Calculated properties

MnFe$_2$N [C222$_1$, #20]
functional: r²SCAN
volume: 10.9 Å³/atom

Na2P3 [C2/m]
functional: r2SCAN+rVV10
volume: 21.7 Å³/atom

antiperovskite Ni$_3$GaC
functional: r²SCAN
volume: 10.5 Å³/atom

LiCrVF6 [P-31c]
functional: r2SCAN+U
volume: 10.6 Å³/atom

CaY2I6 [C2/m]
functional: r²SCAN
volume: 40.0 Å³/atom

Th$_3$NiPt$_2$Al$_3$ [P$\bar{6}$2m, #189]
functional: r²SCAN
volume: 20.9 Å³/atom

CuS [Fm$\bar{3}$m, #225]
functional: GGA-PBE
volume: 14.6 Å³/atom
expt.: CuS (P63/mmc): volume 16.96 Å³/atom (295 K, diffraction)

LiAuCl2 [Ibam]
functional: r2SCAN+rVV10
volume: 21.7 Å³/atom

KSnP [P6$_3$mc, #186]
functional: r2SCAN+rVV10
volume: 29.0 Å³/atom

Ti$_2$OI$_2$ [I4/mmm, #139]
functional: r2SCAN+rVV10
volume: 23.9 Å³/atom

Cs$_2$MgMnF$_6$ [R3m, #160]
functional: r2SCAN+U
volume: 16.6 Å³/atom

LaYCu$_2$Te$_4$ [P$\bar{3}$m1, #164]
functional: HSEsol
volume: 28.5 Å³/atom

CePO$_4$ [P2$_1$/m, #11]
functional: r2SCAN+U
volume: 13.1 Å³/atom
expt.: CePO4 (P21/c): volume 12.45 Å³/atom (diffraction)

CsBiOF2 [C2/m]
functional: r²SCAN
volume: 20.9 Å³/atom

CmF3 [P63/mmc]
functional: r²SCAN
volume: 12.9 Å³/atom

CuI [P3m1]
functional: r2SCAN+rVV10
volume: 26.2 Å³/atom
expt.: CuI (F-43m): volume 29.08 Å³/atom (diffraction)

K$_3$Si$_2$F$_{11}$ [I4/mmm, #139]
functional: GGA-PBE
volume: 15.7 Å³/atom

Na$_5$SbS$_4$ [Cmc2$_1$, #36]
functional: r²SCAN
volume: 25.9 Å³/atom

Cs2NaTaS4 [C2/c]
functional: r²SCAN
volume: 36.2 Å³/atom

Li$_2$SrAs$_2$ [I4/mmm, #139]
functional: GGA-PBE
volume: 20.7 Å³/atom

Mn2CoPd [Fm-3m]
functional: r²SCAN
volume: 13.5 Å³/atom

Ti2VCo3 [P63/mmc]
functional: GGA-PBEsol
volume: 12.3 Å³/atom

Rb2LiRhBr6 [Fm-3m]
functional: r2SCAN+rVV10
volume: 28.0 Å³/atom

La$_2$GaGe$_2$ [Immm, #71]
functional: r²SCAN
volume: 24.9 Å³/atom